With PBEsol, we obtain for Ti6C2N (space group P42/mnm) an E_form of -0.97 eV atom⁻¹.
Calculations on tetragonal NbCuAl (space group I4mm) with PET-OMat-S (machine-learned potential) yield an E_form of -0.24 eV atom⁻¹.
With r2SCAN, we obtain for tetragonal CaNi2Cu4 (space group I4/mmm) an E_form of -0.02 eV atom⁻¹.
Experiment gives Sr2CoMoO6 (I4/m) a formation enthalpy of -2423 kJ/mol (powder, 298.15 K, drop solution calorimetry). Calculations on tetragonal Sr2CoMoO6 (space group I4/m) with MS-PBEl (remark: doubtful: it includes the strain energy of another functional's geometry) yield an E_form of -2.20 eV atom⁻¹.
Calculations on monoclinic HfZr2MoC4 (space group C2/m) with PET-OMat-S (machine-learned potential) yield an E_form of -0.71 eV atom⁻¹.
Calculations on orthorhombic TiRu3Al2 (space group Cmmm) with HSE06 (remark: doubtful: it includes the strain energy of another functional's geometry) yield an E_form of -0.93 eV atom⁻¹.
With MACE-MPA-0 (machine-learned potential), we obtain for monoclinic Ga2Al3Sb2P3 (space group Cm) an E_form of -0.37 eV atom⁻¹.
Calculations on rhombohedral Li4SrBi2 (space group R-3m) with PET-MAD-S 1.6 (machine-learned potential) yield an E_form of -0.81 eV atom⁻¹.
Calculations on BeZn2Hg2Te5 (space group P1) with OFR2 (remark: doubtful: it includes the strain energy of another functional's geometry) yield an E_form of -0.33 eV atom⁻¹.
Calculations on tetragonal HgGeSb2 (space group I-42d) with r²SCAN+SOC (remark: doubtful: it includes the strain energy of another functional's geometry) yield an E_form of 0.05 eV atom⁻¹.
Calculations on rhombohedral KAlC2O6 (space group R-3) with PBEsol yield an E_form of -2.02 eV atom⁻¹.
Calculations on hexagonal Nb4AuSiC2 (space group P-6m2) with PBEsol yield an E_form of -0.55 eV atom⁻¹.
Calculations on Al2S2Te (space group I41md) with r2SCAN yield an E_form of -1.04 eV atom⁻¹.
With r²SCAN+D3(BJ), we obtain for a two-dimensional structure of monoclinic PtTa2S2Se4 (space group C2/m) (layer count 1) an E_form of -0.78 eV atom⁻¹.
With HSE06, we obtain for monoclinic Co3TlInO8 (space group Cm) an E_form of -1.14 eV atom⁻¹.
Calculations on orthorhombic VCr3 (space group Cmcm) with optPBE-vdW (remark: doubtful: it includes the strain energy of another functional's geometry) yield an E_form of -0.05 eV atom⁻¹.
With r2SCAN, we obtain for tetragonal LaRu2GeP (space group I4mm) an E_form of -0.98 eV atom⁻¹.
With mBEEF, we obtain for monoclinic Bi3SeS3 (space group P21/m) (remark: doubtful: it includes the strain energy of another functional's geometry) an E_form of -0.20 eV atom⁻¹.
Calculations on monoclinic Ba3STeSe (space group P2/m) with r2SCAN yield an E_form of -2.28 eV atom⁻¹.
With PBEsol, we obtain for orthorhombic In3Ga2AsSb4 (space group Imm2) an E_form of -0.10 eV atom⁻¹.
Calculations on Y4HfC3N2 (space group Cm) with GAM yield an E_form of -0.19 eV atom⁻¹.
Calculations on monoclinic Ir2Cu3Al5 (space group C2/m) with r²SCAN+SOC (remark: doubtful: it includes the strain energy of another functional's geometry) yield an E_form of -0.51 eV atom⁻¹.
Calculations on tetragonal TaCo4Al5 (space group P4/mmm) with vdW-DF (remark: doubtful: it includes the strain energy of another functional's geometry) yield an E_form of -0.46 eV atom⁻¹.
With LDA, we obtain for Ag2SnS2Te (space group Cmc21) (remark: doubtful: it includes the strain energy of another functional's geometry) an E_form of -0.16 eV atom⁻¹.
Calculations on hexagonal LaPt4Ga6 (space group P-6m2) with SevenNet-0 (machine-learned potential) yield an E_form of -0.80 eV atom⁻¹.
With PBEsol, we obtain for trigonal La2Fe3 (space group P-3m1) an E_form of 0.06 eV atom⁻¹.
Calculations on orthorhombic In2STe2 (space group Imm2) with rev-vdW-DF2 (remark: doubtful: it includes the strain energy of another functional's geometry) yield an E_form of -0.37 eV atom⁻¹.
Calculations on monoclinic Ba2C2Br (space group C2/c) with HSE06 (remark: doubtful: it includes the strain energy of another functional's geometry) yield an E_form of -0.80 eV atom⁻¹.
Calculations on monoclinic Li8SrCaBi4 (space group P2/m) with LDA yield an E_form of -0.73 eV atom⁻¹.
With PBEsol, we obtain for tetragonal Mg4ZrAg5 (space group P4/mmm) an E_form of -0.21 eV atom⁻¹.
With PET-MAD-S 1.6 (machine-learned potential), we obtain for Pd6Cu6In2Sn (space group C2/m) an E_form of -0.25 eV atom⁻¹.
Calculations on SrRh2Sn2 (space group I4/mmm) with r2SCAN yield an E_form of -0.67 eV atom⁻¹.